{"formula": "CdHgSeTe", "sg": "Pmm2", "case": "constrained to the HgZnSeTe lattice", "xc": "PBE", "remark": "without LO-TO splitting", "highest-frequency Γ mode without LO–TO splitting [cm⁻¹]": 194}
{"formula": "Nb₂NPO", "sg": "P2/m", "xc": "PET-OMAD-S (machine-learned potential)", "remark": "without LO-TO splitting", "highest-frequency Γ mode without LO–TO splitting [cm⁻¹]": 722}
{"formula": "galena (PbS)", "case": "-0.75% strain applied along the [001] axis", "xc": "PBE", "remark": "without LO-TO splitting", "highest-frequency Γ mode without LO–TO splitting [cm⁻¹]": 73, "measured": "unstrained PbS (Fm-3m): highest zone-centre phonon 65 cm⁻¹ (at 300 K)"}
{"formula": "CoLiF₄", "sg": "P2₁/c", "case": "-2% strain applied along the [100] axis", "xc": "r²SCAN", "remark": "not the ground state; without LO-TO splitting", "highest-frequency Γ mode without LO–TO splitting [cm⁻¹]": 598}
{"formula": "Al2AsSb", "sg": "P-4m2", "xc": "TPSS", "remark": "without LO-TO splitting", "highest-frequency Γ mode without LO–TO splitting [cm⁻¹]": 354}
{"formula": "Al₅InN₅Sb", "sg": "P3m1", "xc": "PBEsol", "remark": "without LO-TO splitting", "highest-frequency Γ mode without LO–TO splitting [cm⁻¹]": 836}
{"formula": "CaTeO4", "sg": "P6222", "xc": "MACE-MPA-0 (machine-learned potential)", "remark": "without LO-TO splitting", "highest-frequency Γ mode without LO–TO splitting [cm⁻¹]": 795}
{"formula": "PbGe₂Te₃", "sg": "Immm", "xc": "PET-OMat-S (machine-learned potential)", "remark": "without LO-TO splitting", "highest-frequency Γ mode without LO–TO splitting [cm⁻¹]": 126}
{"formula": "ZnSiN₂", "sg": "R3m", "xc": "PBE+D3(BJ)", "remark": "without LO-TO splitting", "highest-frequency Γ mode without LO–TO splitting [cm⁻¹]": 1006}
{"formula": "WZ GaAs", "xc": "PET-OMAD-S+D3(BJ) (machine-learned potential)", "remark": "without LO-TO splitting", "highest-frequency Γ mode without LO–TO splitting [cm⁻¹]": 266, "measured": "GaAs (P63mc): highest zone-centre phonon 267 cm⁻¹ (nanostructure, Raman scattering at room temperature)"}
{"formula": "Ge5SiN8", "sg": "R-3m", "xc": "PET-MAD-S 1.6+D3(BJ) (machine-learned potential)", "remark": "without LO-TO splitting", "highest-frequency Γ mode without LO–TO splitting [cm⁻¹]": 886}
{"formula": "ZnPd", "sg": "Pm3̄m", "case": "constrained to the AuZn lattice", "xc": "PET-MAD-S 1.6 (machine-learned potential)", "remark": "without LO-TO splitting", "highest-frequency Γ mode without LO–TO splitting [cm⁻¹]": 136}
{"formula": "chalcopyrite GaCuSe₂", "case": "pressure: 4 GPa", "xc": "PBEsol", "remark": "without LO-TO splitting", "highest-frequency Γ mode without LO–TO splitting [cm⁻¹]": 270, "measured": "GaCuSe2 (I-42d) at ambient pressure: highest zone-centre phonon 257 cm⁻¹ (polarised infrared reflectivity)"}
{"formula": "AlSb", "sg": "F-43m", "case": "+1.2% biaxial strain in the (111) plane", "xc": "PBEsol", "remark": "without LO-TO splitting", "highest-frequency Γ mode without LO–TO splitting [cm⁻¹]": 309, "measured": "unstrained AlSb (F-43m): highest zone-centre phonon 319 cm⁻¹ (infrared reststrahlen reflectivity)"}
{"formula": "PdCo₃", "sg": "P3̄m1", "xc": "MEAM (force field)", "remark": "without LO-TO splitting", "highest-frequency Γ mode without LO–TO splitting [cm⁻¹]": 311}
{"formula": "CPb₃", "sg": "P4̄m2", "xc": "PBE", "remark": "without LO-TO splitting", "highest-frequency Γ mode without LO–TO splitting [cm⁻¹]": 444}